Calculated properties

Within PBE, Al₂AsIn₅P₆ (space group Imm2) is found to have a bulk modulus B0 of 64 GPa.

Within MACE-MPA-0 (machine-learned potential), CdO₇Si₂Sn (space group C2) is found to have a bulk modulus B0 of 146 GPa.

ordered NiGe₀.₅Si₀.₅ (space group P2₁) was studied in PET-OMat-S (machine-learned potential), where its bulk modulus B0 equals 144 GPa.

Within SevenNet-0 (machine-learned potential), CoCuAl2 (space group Pmc21) is found to have a bulk modulus B0 of 129 GPa.

Within EAM (force field), AgAl₃Cu₂ (space group P2/m) (remark: doubtful: it relaxed to a cell whose proportions differ from the given one's by over 8%) is found to have a bulk modulus B0 of 117 GPa.

Within PET-OMat-S (machine-learned potential), Co₂FeIn₂NiZr₄ (space group Amm2) is found to have a bulk modulus B0 of 123 GPa.

zinc-blende BP (space group F-43m) was studied in PBEsol, where its bulk modulus B0 equals 169 GPa. Measurements on it find a bulk modulus of 172 GPa.

Within LDA, CdCl₆Cs₂Hg (space group Fm-3m) (remark: doubtful: the cell is unstable against strain in DFT) is found to have a bulk modulus B0 of 43 GPa.

STe₂ (space group C2) was studied in MACE-MPA-0+D3(BJ) (machine-learned potential) (remark: doubtful: this method may have relaxed the cell to another structure than the given one), where its bulk modulus B0 equals 57 GPa.

AgAuPt (space group C2/c) was studied in PET-OMat-S (machine-learned potential), where its bulk modulus B0 equals 146 GPa.

Hf₆N₈NbV (space group P2/m) was studied in MACE-MPA-0 (machine-learned potential), where its bulk modulus B0 equals 262 GPa.

Al₂CdGa₂O₈Zn (space group C2/m) was studied in MACE-MPA-0 (machine-learned potential), where its bulk modulus B0 equals 178 GPa.

Within EAM (force field), CoFe₂Ni (space group P4/mmm) is found to have a bulk modulus B0 of 157 GPa.

ordered CoAl₀.₂₅Ga₀.₇₅ (space group Im-3m) was studied in r²SCAN, where its bulk modulus B0 equals 202 GPa.

AlGa₂O₆Sc (space group R3) was studied in MACE-MPA-0 (machine-learned potential), where its bulk modulus B0 equals 191 GPa.

Within PBE, calcium magnesium silicide (space group F-43m) is found to have a bulk modulus B0 of 44 GPa.

ordered Si₀.₂₅Ge₀.₇₅C (space group P-43m) was studied in PBE, where its bulk modulus B0 equals 182 GPa.

Ge₄SSe₂Te (space group Pm) was studied in LDA, where its bulk modulus B0 equals 45 GPa.

Within SevenNet-0 (machine-learned potential), Sc3Al2InN6 (space group Cm) is found to have a bulk modulus B0 of 216 GPa.

Al₄InN₆Sc (space group Cm) was studied in PET-OMAD-S (machine-learned potential), where its bulk modulus B0 equals 230 GPa.

Within PET-OMAD-S (machine-learned potential), ClI₃Tl₂Zn (space group P2₁) is found to have a bulk modulus B0 of 9 GPa.

Within PET-MAD-S 1.6 (machine-learned potential), ordered Cd₀.₈Hg₀.₂Te (space group I-4) is found to have a bulk modulus B0 of 37 GPa.

ScAlO3 (space group R3c) was studied in PBEsol, where its bulk modulus B0 equals 191 GPa. When ScAlO3 (Pnma) is measured, the bulk modulus is 218 GPa (isothermal equation of state from diffraction to 5.2 GPa).

Zr2Ti2NbN5 (space group C2/m) was studied in PET-MAD-S 1.6 (machine-learned potential), where its bulk modulus B0 equals 232 GPa.